AlB2-type yttrium diboride (P6/mmm), +2% biaxial strain in the (0001) plane | DFT-r2SCAN | V/N: 12.5 Å3/atom [expt.: unstrained YB2 (P6/mmm): volume 12.12 Å³/atom (diffraction)]
trigonal SnPbAu2O4 (P-3m1), at 5 GPa | DFT-PBE | V/N: 16.6 Å3/atom
orthorhombic MoCr2O9 (Cmmm) | DFT-PBE | V/N: 13.7 Å3/atom
hexagonal TiMgN2 (P6_3/mmc) | DFT-PBEsol | V/N: 9.7 Å3/atom
tetragonal PbZrBa2O6 (P4/mmm) | DFT-PBEsol | V/N: 15.2 Å3/atom
wurtzite mercury telluride | PET-MAD-S 1.6 (machine-learned potential) | V/N: 35.6 Å3/atom [expt.: HgTe (F-43m): volume 33.50 Å³/atom (diffraction)]
rhombohedral ordered InTe0.5S0.5 (R-3m), at 1 GPa | SevenNet-0 (machine-learned potential) | V/N: 26.8 Å3/atom
δ-molybdenum mononitride (P6_3mc) | PET-MAD-S 1.6 (machine-learned potential) | V/N: 10.1 Å3/atom [expt.: volume 10.01 Å³/atom (diffraction)]
tetragonal Pt6FeMn (P4/mmm) | SevenNet-l3i5 (machine-learned potential) | V/N: 14.8 Å3/atom
HfTi2Mo3N6 (P3m1), +1.6% biaxial strain in the (0001) plane | DFT-PBEsol | V/N: 10.2 Å3/atom
tetragonal magnesium metagermanate (MgGeO3) (P4mm), at 1 GPa | PET-OMat-S+D3(BJ) (machine-learned potential) | V/N: 11.4 Å3/atom [expt.: MgGeO3 (C2/c) at ambient pressure: volume 10.88 Å³/atom (293 K, diffraction)]
Cs2SiP2 (Ibam), -0.5% uniaxial strain along [010] | DFT-PBEsol | V/N: 31.8 Å3/atom [expt.: unstrained Cs2SiP2 (Ibam): volume 32.66 Å³/atom (diffraction)]
orthorhombic Ti2ZrN3 (Immm) | optB88-vdW | V/N: 10.6 Å3/atom
hexagonal BiPtCa (P-6m2), at 2 GPa | MACE-MPA-0 (machine-learned potential) | V/N: 24.2 Å3/atom
VMo3 (Cmmm) | PET-OMat-S (machine-learned potential) | V/N: 15.2 Å3/atom
monoclinic AlGa3N2As2 (Cm) | DFT-PBE | V/N: 17.1 Å3/atom